Calculations on NaAlSi2O6 jadeite with DFT (PBEsol) yield a volume of 10.2 Å³ per atom. In experiments on it, the volume is 10.04 Å³/atom (194 K, diffraction).